Ge5Si2C in P3m1, -1.5% uniaxial strain along [11-20] by r²SCAN => lattice constant a 3.789 Å, lattice constant c 12.45 Å, density 4.675 g/cm³, mean distance to the nearest neighbour 2.222 Å, shortest distance from Ge to its first shell of neighbours 2.241 Å, longest distance from Ge to its first shell of neighbours 2.461 Å
ordered Sc<sub>0.5</sub>Al<sub>0.5</sub>N in I4<sub>1</sub>/amd, +0.75% biaxial strain parallel to (001) by r²SCAN => lattice constant a 4.406 Å, lattice constant c 8.330 Å, density 4.106 g/cm³, mean distance to the nearest neighbour 2.027 Å, shortest distance from Al to its first shell of neighbours 1.972 Å, longest distance from Al to its first shell of neighbours 2.206 Å
NaAu<sub>3</sub>ZrTe<sub>4</sub> in P-43m by r²SCAN => lattice constant a 6.549 Å, density 7.188 g/cm³, mean distance to the nearest neighbour 2.785 Å
Cd3HgZn2Te6 in Cm, +2% biaxial strain in the (100) plane by HSE06 => lattice constant a 19.38 Å, lattice constant b 4.626 Å, lattice constant c 9.260 Å, density 5.909 g/cm³, mean distance to the nearest neighbour 2.750 Å, shortest distance from Cd to its first shell of neighbours 2.833 Å
AcZn<sub>2</sub>VN<sub>4</sub> in I-42m, ε_[001] = -1%, uniaxial by r²SCAN => lattice constant a 5.386 Å, lattice constant c 7.275 Å, density 7.314 g/cm³, mean distance to the nearest neighbour 1.981 Å, shortest distance from Zn to its first shell of neighbours 2.090 Å, longest distance from Zn to its first shell of neighbours 2.090 Å
Ba<sub>3</sub>SiSe<sub>5</sub> in I4/mcm by r²SCAN => lattice constant a 8.800 Å, lattice constant c 14.19 Å, density 5.047 g/cm³, mean distance to the nearest neighbour 2.733 Å; vs experiment: Ba3SiSe5 (orthorhombic, Pnma): density = 5.035 g/cm³ (calculated from X-ray cell)
BeZnS<sub>2</sub> in P-4m2, under 1.5 GPa by PBEsol => lattice constant a 3.564 Å, lattice constant c 5.126 Å, density 3.533 g/cm³, mean distance to the nearest neighbour 2.156 Å, shortest distance from Zn to its first shell of neighbours 2.283 Å, longest distance from Zn to its first shell of neighbours 2.283 Å
HfTe2 in P63mc, -1% biaxial strain in the (0001) plane by r²SCAN+rVV10 => lattice constant a 3.932 Å, lattice constant c 13.83 Å, density 7.777 g/cm³, mean distance to the nearest neighbour 2.874 Å, shortest distance from Hf to its first shell of neighbours 2.872 Å, longest distance from Hf to its first shell of neighbours 2.878 Å
ZrSn<sub>2</sub>S<sub>4</sub>Se<sub>2</sub> in P3m1 by r²SCAN+D3(BJ) => lattice constant a 3.711 Å, lattice constant c 18.01 Å, density 4.753 g/cm³, mean distance to the nearest neighbour 2.600 Å, shortest distance from Zr to its first shell of neighbours 2.556 Å, longest distance from Zr to its first shell of neighbours 2.690 Å
CuPS3 in P42/mnm, at 4 GPa by r²SCAN => lattice constant a 5.021 Å, lattice constant c 14.94 Å, density 3.363 g/cm³, mean distance to the nearest neighbour 2.078 Å, shortest distance from Cu to its first shell of neighbours 2.240 Å, longest distance from Cu to its first shell of neighbours 2.240 Å; vs experiment: CuPS3 (P42/mnm) at ambient pressure: a = 5.256, c = 15.066 Å (X-ray diffraction)
distrontium germanide in Fm-3m by r²SCAN => lattice constant a 7.648 Å, density 3.680 g/cm³, mean distance to the nearest neighbour 3.312 Å, shortest distance from Ge to its first shell of neighbours 3.312 Å, longest distance from Ge to its first shell of neighbours 3.312 Å
ScInTe<sub>2</sub> in Cm by r²SCAN => lattice constant a 7.269 Å, lattice constant b 4.196 Å, lattice constant c 8.519 Å, density 5.532 g/cm³, mean distance to the nearest neighbour 3.062 Å, mean distance from Sc to its 6 nearest neighbours 2.948 Å
Cs<sub>2</sub>SrF<sub>4</sub> in I4/mmm, under 4 GPa by HSE06 => lattice constant a 4.612 Å, lattice constant c 14.52 Å, density 4.619 g/cm³, mean distance to the nearest neighbour 2.447 Å, shortest distance from F to its first shell of neighbours 2.306 Å, longest distance from F to its first shell of neighbours 2.367 Å
BaMgBiH in P3m1 by HSE06 => lattice constant a 4.823 Å, lattice constant c 5.301 Å, density 5.777 g/cm³, mean distance to the nearest neighbour 2.367 Å
Pd<sub>2</sub>Cd<sub>3</sub> in P-3m1 by r²SCAN => lattice constant a 4.537 Å, lattice constant c 5.506 Å, density 9.304 g/cm³, mean distance to the nearest neighbour 2.740 Å
Ba<sub>6</sub>SrCa<sub>2</sub>Zn<sub>3</sub> in Cmm2, -1.5% biaxial strain parallel to (001) by r²SCAN => lattice constant a 5.601 Å, lattice constant b 16.84 Å, lattice constant c 11.02 Å, density 3.796 g/cm³, mean distance to the nearest neighbour 3.459 Å, shortest distance from Ca to its first shell of neighbours 3.169 Å
Sc<sub>2</sub>S in P-3m1, ε_[1-100] = +3.6%, uniaxial by r²SCAN => lattice constant a 3.631 Å, lattice constant c 5.693 Å, density 3.188 g/cm³, mean distance to the nearest neighbour 2.565 Å, shortest distance from S to its first shell of neighbours 2.565 Å, longest distance from S to its first shell of neighbours 2.584 Å
arsenopyrite-type FeSbS by r²SCAN => lattice constant a 6.015 Å, lattice constant b 5.906 Å, lattice constant c 5.996 Å, density 7.063 g/cm³, mean distance to the nearest neighbour 2.309 Å, β of the conventional cell 112.2 °; vs experiment: a = 6.049, b = 5.934, c = 6.051 Å (single crystal, single-crystal X-ray diffraction, on the paper's own axes), density = 6.72 g/cm³ (gudmundite)
NiPtAl2 in P4/mmm by r²SCAN => lattice constant a 4.057 Å, lattice constant c 3.207 Å, density 9.682 g/cm³, mean distance to the nearest neighbour 2.586 Å, shortest distance from Pt to its first shell of neighbours 2.586 Å, longest distance from Pt to its first shell of neighbours 3.207 Å
Ta<sub>3</sub>Nb<sub>4</sub> in I4/mmm, -0.8% biaxial strain parallel to (001) by r²SCAN => lattice constant a 3.281 Å, lattice constant c 23.32 Å, density 12.10 g/cm³, mean distance to the nearest neighbour 2.853 Å, shortest distance from Ta to its first shell of neighbours 2.856 Å, longest distance from Ta to its first shell of neighbours 2.861 Å
Sc<sub>2</sub>AgGa<sub>3</sub> in Pmm2, under 4 GPa by r²SCAN => lattice constant a 3.161 Å, lattice constant b 4.365 Å, lattice constant c 7.511 Å, density 6.521 g/cm³, mean distance to the nearest neighbour 2.634 Å, change in volume -4.009 %
CaZnSn in P6<sub>3</sub>mc, under 0.5 GPa by r²SCAN => lattice constant a 4.633 Å, lattice constant c 7.543 Å, density 5.310 g/cm³, mean distance to the nearest neighbour 2.851 Å, shortest distance from Sn to its first shell of neighbours 2.762 Å, longest distance from Sn to its first shell of neighbours 3.408 Å; vs experiment: CaZnSn (P63mc) at ambient pressure: a = 4.621, c = 7.643 Å
YLuTa<sub>2</sub>O<sub>8</sub> in C2 by r²SCAN => lattice constant a 6.953 Å, lattice constant b 10.90 Å, lattice constant c 5.042 Å, density 8.660 g/cm³, mean distance to the nearest neighbour 1.957 Å, β of the conventional cell 130.8 °
CoNiCu<sub>4</sub> in P4/mmm by r²SCAN => lattice constant a 2.476 Å, lattice constant c 10.92 Å, density 9.218 g/cm³, mean distance to the nearest neighbour 2.476 Å, mean distance from Co to its 12 nearest neighbours 2.524 Å
ordered Mg<sub>0.25</sub>Zn<sub>0.75</sub>O in Cmmm, ε_[100] = -3.6%, uniaxial by r²SCAN => lattice constant a 5.803 Å, lattice constant b 8.670 Å, lattice constant c 3.027 Å, density 6.203 g/cm³, mean distance to the nearest neighbour 2.094 Å, shortest distance from O to its first shell of neighbours 2.086 Å
TaVIr<sub>2</sub>O<sub>8</sub> in Immm by r²SCAN => lattice constant a 6.185 Å, lattice constant b 6.446 Å, lattice constant c 6.502 Å, density 9.536 g/cm³, mean distance to the nearest neighbour 1.971 Å, shortest distance from Ir to its first shell of neighbours 1.994 Å
WPdPt in Cmcm, +3.6% biaxial strain parallel to (100) by r²SCAN => lattice constant a 2.689 Å, lattice constant b 15.14 Å, lattice constant c 4.650 Å, density 17.03 g/cm³, mean distance to the nearest neighbour 2.689 Å, shortest distance from W to its first shell of neighbours 2.689 Å
hexagonal Pd<sub>2</sub>Ge in P-62m by r²SCAN => lattice constant a 6.682 Å, lattice constant c 3.500 Å, density 10.51 g/cm³, mean distance to the nearest neighbour 2.530 Å; vs experiment: a = 6.673, c = 3.386 Å (Fe2P type), density = 10.69 g/cm³ (Fe2P type, X-ray density)
InSiTe<sub>3</sub> in P-31m, +2.4% biaxial strain parallel to (0001) by HSE06+D3 => lattice constant a 7.219 Å, lattice constant c 7.194 Å, density 5.377 g/cm³, mean distance to the nearest neighbour 2.580 Å, shortest distance from Te to its first shell of neighbours 2.521 Å, longest distance from Te to its first shell of neighbours 2.521 Å
YGaO2S in P4mm by HSE06 => lattice constant a 3.718 Å, lattice constant c 5.562 Å, density 4.808 g/cm³, mean distance to the nearest neighbour 2.089 Å, mean distance from Ga to its 4 nearest neighbours 1.979 Å
Na3Sr3AsSb2 in P-62m, at 1.5 GPa by r²SCAN => lattice constant a 8.018 Å, lattice constant c 4.722 Å, density 4.107 g/cm³, mean distance to the nearest neighbour 3.117 Å, shortest distance from Na to its first shell of neighbours 3.013 Å, longest distance from Na to its first shell of neighbours 3.749 Å
HfZr<sub>2</sub>TiO<sub>8</sub> in Imm2 by r²SCAN => lattice constant a 6.777 Å, lattice constant b 6.779 Å, lattice constant c 6.353 Å, density 6.109 g/cm³, mean distance to the nearest neighbour 2.018 Å